Simulation summary

| crystal | space group | system | functional | average volume per atom [Å³/atom] | experiment |
|---|---|---|---|---|---|
| rhombohedral Al4C3 | #166 | uniaxial strain ε = +2.4% along [11-20] | PET-OMAD-S (machine-learned potential) | 11.6 | unstrained Al4C3 (R-3m): volume = 11.42 Å³/atom (diffraction) |
| MoCu2Al | #123 | - | SevenNet-l3i5 (machine-learned potential) | 13.6 | - |
| Ga3BP3Sb | Amm2 | - | r2SCAN meta-GGA | 19.7 | - |
| InGaSb2O8 | #2 | - | r²SCAN+D3(BJ) | 11.4 | - |
| HfVF6 | #225 | - | r2SCAN meta-GGA | 16.8 | volume = 16.25 Å³/atom (diffraction) |
| ZrV4W | F-43m | - | DFT (PBEsol) | 14.8 | - |
| Si4Ge3C | #215 | - | OFR2 | 17.9 | - |
| Ru2NiAl3 | P4/mmm | - | WC | 12.9 | - |
| Cd6ZnTe7 | R3m | - | Stillinger-Weber (force field) | 33.1 | - |
| Ga3Al2N4Sb | R3m | - | PET-OMAD-S (machine-learned potential) | 13.7 | - |
| zinc blende BAs | - | uniaxial strain ε = +0.8% along [110] | PET-OMat-S (machine-learned potential) | 14.1 | unstrained BAs (F-43m): volume = 13.63 Å³/atom (diffraction) |
| La2AsTe | R3m | - | DFT (PBEsol) | 30.8 | - |
| Ta2CN | #38 | - | r2SCAN meta-GGA | 11.8 | - |
| MgSc2Sn | #123 | - | r2SCAN meta-GGA | 22.2 | - |
| ordered Si0.5Ge0.5 | #156 | ε_biax = +3% in the (0001) plane | GFN1-xTB (tight binding) | 24.2 | - |
| SrLa2SnO6 | #146 | - | DFT-LDA | 15.2 | - |